Crystal	Symmetry	System	Functional	Remark	Result	experiment
CaPb3Zr4O12	P1	neutral Zr vacancy (site 3 of 4), 40-atom cell, from the pure elements	PET-OMAD-S (machine-learned potential)	-	formation energy 12.62 eV	-
Cs2PbSbH	P21/m	(010) face, 13.9-Å-thick slab	r2SCAN+rVV10	-	surface energy 0.39 J/m²	-
HfPd6Al	P4/mmm	substitutional nickel impurity at the palladium site (next to 4 Hf and 8 Pd), substituted fraction x = 1/24	DFT-r2SCAN	-	lattice constant a 3.932 Å; lattice constant c 7.780 Å; mean distance from the doped site to its 12 nearest neighbours 2.759 Å; change in volume per atom -0.810 %	-
Au3Cu2	Immm	-	DFT-r2SCAN	-	density of states within about 0.2 eV of the Fermi level 0.268 states/eV per atom	-
Ta2CSb2	R-3m	nanosheet, thickness 1 layer	rVV10	doubtful	work function 4.46 eV	-
beta-beryllia	-	substitutional platinum impurity at the beryllium site, 6.25% Pt-doped	EV93	-	net spin moment of the cell 1.999 μB; largest spin moment on one atom 1.265 μB	-
lanarkite (Pb2SO5)	-	-	DFT-r2SCAN	doubtful	hole mass (harmonic mean over directions) 1.849 m_e	-
BeZn7Te8	Amm2	substitutional gallium impurity at the zinc site (site 2 of 4), substituted fraction x = 1/14	DFT-r2SCAN	-	calculated widest gap near the Fermi level 0.963 eV; calculated gap between filled and empty levels 0.000 eV	-
Ti2Co2Pd	P4/mbm	(101) face, 5.3-Å-thick slab	DFT-r2SCAN	-	density of states within about 0.2 eV of the Fermi level 0.702 states/eV per atom	-
BaZn2SiGeO7	P21/m	-	DFT-r2SCAN	-	density 4.553 g/cm³; mean distance to the nearest neighbour 1.804 Å; lattice constant a 7.630 Å; lattice constant b 6.664 Å; lattice constant c 7.737 Å; β of the conventional cell 116.9 °	-
K2TiAs2	Ibam	substitutional niobium impurity at the titanium site, substituted fraction x = 1/6	DFT-PBEsol	-	net spin moment of the cell 0.998 μB; largest spin moment on one atom 0.281 μB	-
FeRu3Zn12	Amm2	-	DFT-PBEsol	-	mean distance from Fe to its 12 nearest neighbours 2.640 Å	-
Pd2AgZn6	P-62m	(10-10) face, 19.2-Å-thick slab	DFT-r2SCAN	-	mean distance to the nearest neighbour 2.610 Å; distance between the film's outermost nuclei 17.64 Å; shortest distance between two atoms 2.537 Å	-
layered perovskite distrontium ruthenate	-	substitutional scandium impurity at the strontium site, substituted fraction x = 1/10	DFT-PBEsol	-	density of states within about 0.4 eV of the Fermi level 0.485 states/eV per atom	-
CsC2N2I3	Pmmn	substitutional phosphorus impurity at the nitrogen site, substituted fraction x = 1/8	DD-RSH-CAM	-	calculated widest gap near the Fermi level 5.420 eV; calculated gap between filled and empty levels 5.420 eV	-
MnNiN2	I-42d	(110) face, 7.5-Å-thick slab	HSEsol	-	density of states within about 0.2 eV of the Fermi level 0.338 states/eV per atom	-
ScInGaAlN4	Pm	-	DFT (LDA)	-	formation energy -1.12 eV per atom	-
L12 Ni3Fe	Pm-3m	substitutional calcium impurity at the iron site, substituted fraction x = 1/8	r2SCAN-L	doubtful: it includes the strain energy of another functional's geometry	substitution energy 1.40 eV	-
D019 Fe3Ge	-	(10-10) face, 13.1-Å-thick slab	DFT-PBEsol	-	surface energy 1.72 J/m²	-
ScPtZn	P31m	neutral carbon at an interstitial site, 27-atom host supercell, chemical potentials taken from the elemental phases	DFT-r2SCAN	-	formation energy 1.51 eV	-
Hf3NbRh12	Im-3m	-	TM	doubtful: it includes the strain energy of another functional's geometry	energy of mixing from NbRh3 and HfRh3 in the Pm-3m structure -7.242 meV/atom	-
tetragonal H4NI	-	-	r2SCAN0	-	calculated band gap 5.80 eV	-
ilmenite-type ZnSnO3	R-3	(0001) surface, 14.0 Å film	DFT-PBEsol	-	calculated smallest direct gap 1.800 eV	bulk ZnSnO3 (R-3): band gap = 3.7 eV (powder, optical absorption)
AgNCO	Cmcm	substitutional sodium impurity at the silver site, 8.33% Na-doped	HSE06+D3(BJ)	-	calculated widest gap near the Fermi level 3.721 eV; calculated gap between filled and empty levels 3.721 eV	undoped AgNCO (Cmcm): optical gap = 4.0 eV (optical)